## Zr2Si3 (Pmmn), (110) face
r²SCAN results
specific surface energy: 1.70 J/m²

## V3Mo7Se18 (R-3m)
r²SCAN results
volume per atom: 20.9 Å3/atom

## C (carbon) (Immm)
AMSET without the carriers' screening of phonons (r²SCAN's bands fitted to HSE06's, with spin-orbit coupling) results
AMSET-calculated electron mobility μ_e at 600 K: 96 cm² V⁻¹ s⁻¹
thermoelectric power from AMSET for 10¹⁹ electrons/cm³ at 600 K: -473 μV/K
second-best-axis μ_n at 600 K computed with AMSET: 72 cm² V⁻¹ s⁻¹
electron POP scattering rate at 600 K (undoped crystal): 7.4 per ps
Fröhlich scattering fraction for electrons in the impurity-free crystal at 600 K: 44 %
electrical conductivity at an electron concentration of 10¹⁹ cm⁻³ and 600 K (AMSET): 36 S/cm

## Mg3B4O (P-3m1)
r²SCAN results
volume per atom: 9.5 Å3/atom

## Cu2ZnTiTe4 (P31), temperature: 900, bands: hse06, carriers: holes, doping: 19
phonons at Γ and the response to a field (r²SCAN) results
total (electronic + ionic) dielectric constant passed to AMSET: 9.3
effective polar optical phonon energy: 18 meV

## Hf3RuOs2 (Cmmm)
r²SCAN results
volume per atom: 17.0 Å3/atom

## chalcopyrite LiInTe2 (I-42d)
G0W0 from r²SCAN results
smallest direct energy gap from single-shot GW with r²SCAN orbitals and eigenvalues: 2.74 eV
lowest direct bandgap relative to the fundamental bandgap (one-shot GW from r2SCAN): 0.00 eV
observed: band gap 1.5 eV (tetragonal, direct)

## Ca2PbO4 (calcium orthoplumbate) (P-62m)
r²SCAN results
volume per atom: 13.5 Å3/atom
observed: Ca2PbO4 (Pbam): volume 13.73 Å³/atom (diffraction)

## Ag4ZnAl3 (P-6m2)
r²SCAN results
shear modulus: 35 GPa
Young modulus: 95 GPa

## Rb4Pt3S5 (P6_3/mcm)
HSE06 results
calculated energy gap: 2.61 eV

## SrPb2Ge2O7 (R-3c)
r²SCAN results
formation energy per atom: -1.96 eV atom⁻¹

## LiNiGa2 (Fm-3m), spin-orbit: if heavy
phonons alone in r²SCAN, at 300 K results
phonon contribution to the electrical resistivity at room temperature: 7.17 micro-ohm cm
electronic mean free path ℓ at room temperature from r²SCAN, with any spin–orbit coupling correction included: 14.4 nm